Simulation summary

crystal & space group & system & method & remark & result & observed \\
\hline
SrO2 & Cmcm & - & DFT (r2SCAN) & - & mean atomic volume 17 A^3/atom & SrO2 (I4/mmm): volume 13.76 Å³/atom (diffraction) \\
HfZrSc2Ga4Sb4 & I4mm & - & DFT (PBEsol) & - & bulk modulus K 81 GPa & - \\
ZrSn2Se4Te2 & No. 156 & -0.75% biaxial strain in the (0001) plane & r2SCAN-L & - & D(E) averaged from about 0.2 eV below to about 0.2 eV above EF 0.160 states/eV per atom & - \\
Sr2Au3Sn & No. 166 & - & DFT (PBEsol) & - & D(E) averaged from about 0.2 eV below to about 0.2 eV above EF 0.420 states/eV per atom; G_VRH 28.03 GPa; Young's modulus (Voigt–Reuss–Hill average) 74.32 GPa; elastic stiffness coefficient c11 105.3 GPa; elastic stiffness coefficient c12 46.22 GPa; elastic stiffness coefficient c13 55.08 GPa & - \\
YIn2AlN4 & Pm & on the lattice of YGa2AlN4 & rMS-RPBEl & - & computed bandgap 1.2 eV & - \\
Ba5Se4Te & No. 87 & on the lattice of Sr5Se4Te & DFT (r2SCAN) & - & average nearest-neighbor distance 3.133 Å; average of the 6 shortest interatomic distances from the Ba site 3.184 Å & - \\
CsRbAu2O4 & No. 38 & - & DFT (r2SCAN) & - & static εr 6 & - \\
La2CuSiAl6 & No. 99 & - & PET-OMat-S (machine-learned potential) & - & formation energy from the elements -0.4 eV per atom & - \\
AgInC4N4 & No. 215 & at 6 GPa & DFT (r2SCAN) & - & lowest zone-center optical phonon frequency (negative if imaginary) -119.9 cm-1; average electronic part of the relative permittivity 2.406; static refractive index n(0) averaged over directions 1.551; optical anisotropy Δn (ne − no) 0.000 & - \\
Y2InGaN4 & No. 38 & - & DFT (PBEsol) & without LO-TO splitting & highest optical phonon frequency at Γ 589 cm-1 & - \\
lead(II) metavanadate (PbV2O6) & No. 162 & - & PBEsol+U+SOC & - & computed bandgap 0.6 eV & PbV2O6 (Pnma): band gap 2.6 eV \\
aluminium telluride (Al2Te3) & No. 9 & - & DD-RSH-CAM & - & computed bandgap 2.3 eV & Al2Te3 (phase not stated): band gap 2.4 eV \\
Ca2ZrGeN4 & P2/m & at 4 GPa & hybrid DFT (HSE06) & - & computed smallest direct gap 1.705 eV & - \\
Mg2Sc2MoWO8 & No. 12 & - & HISS & not the ground state & computed smallest direct gap 2.993 eV; highest spin moment of any atom 1.867 μB & - \\
Mg2YSi2 & No. 123 & - & HSEsol & - & D(E) averaged from about 0.2 eV below to about 0.2 eV above EF 0.255 states/eV per atom; G_VRH 49.29 GPa; Young's modulus (Voigt–Reuss–Hill average) 121.8 GPa; elastic stiffness coefficient c11 145.4 GPa; elastic stiffness coefficient c12 40.85 GPa; elastic stiffness coefficient c13 29.02 GPa & - \\
Zn3TeS2 & I212121 & - & hybrid DFT (HSE06) & - & computed bandgap 2.0 eV & - \\